DFT results

- Tl₂CeP₂S₇ (space group P2₁/c, No. 14): r²SCANh computed band gap 2.7 eV
- tetragonal bismuth oxyiodide: B3LYP (remark: it relaxed far from the starting structure) computed least direct gap 2.92 eV [observed: smallest direct gap 1.94 eV (298 K, optical absorption)]
- aluminum nitride: RPBE volume 11 Å³/atom [observed: volume 10.43 Å³/atom (diffraction)]
- calcite-type manganese carbonate: MS2 formation energy -1.5 eV/atom [observed: formation enthalpy -208.6 kcal/mol (crystalline)]
- Cs₂Hg₃I₈ (space group Cm, No. 8): r²SCAN, corrected for spin-orbit coupling computed band gap 1.9 eV
- Cr2AlC MAX phase (space group P63/mmc): r²SCAN+D3 longitudinal speed of sound 8.18 km/s, transverse speed of sound 5.10 km/s, Debye temperature 750 K [observed: longitudinal speed of sound 8000 m/s (approximate, from two later studies), transverse speed of sound 4.77 km/s (211 MAX phase), Debye temperature 644 K (211 MAX phase, from elastic constants)]
- antimony pentoxide (space group C2/c, No. 15): r²SCAN0 formation energy -1.4 eV/atom [observed: formation enthalpy -971.9 kJ/mol (298 K)]
- NH4Cl (space group P-43m): B3LYP lattice constant a 3.924 Å